As measured, bulk Cd4ZnTe5 (alloy, F-43m) has a band gap of 1.57 eV (300 K, optical transmission cut-on). When Cd4ZnTe5(100) surface (space group I-4) (film thickness 15.2 Å) is calculated with N12-SX, the computed band gap is 1.66 eV.

When CdSn5Se6(010) surface (space group C2/m) (film thickness 18.8 Å) is calculated with DFT-HSE06, the computed band gap is 0.37 eV.